First-principles data

ZrMnSn<sub>2</sub> [Pmm2], spins alternating (001) planes; DFT (PBE); magnetic moment 0.00 μ_B/atom
Pb<sub>2</sub>RuTiO<sub>6</sub> [I4/m]; DFT (PBEsol); magnetic moment 0.20 μ_B/atom
beta-MnB; DFT (PBEsol); magnetic moment 0.87 μ_B/atom [observed: saturation moment per atom 0.97 μB (0 K)]
Ag<sub>2</sub>CoMnO<sub>4</sub> [I-4m2]; WC; magnetic moment 0.72 μ_B/atom
DyCeFe<sub>2</sub>Si<sub>2</sub> [P4mm]; DFT (PBEsol); magnetic moment 0.80 μ_B/atom
Fe<sub>6</sub>Co<sub>5</sub>Mn [Pmmm]; DFT (PBEsol); magnetic moment 2.18 μ_B/atom
CsVMo<sub>2</sub>O<sub>8</sub> [P-3m1]; HSE03; magnetic moment 0.17 μ_B/atom
fct CoPt; DFT (PBE); magnetic moment 1.13 μ_B/atom [observed: net moment 1.2 μB/atom]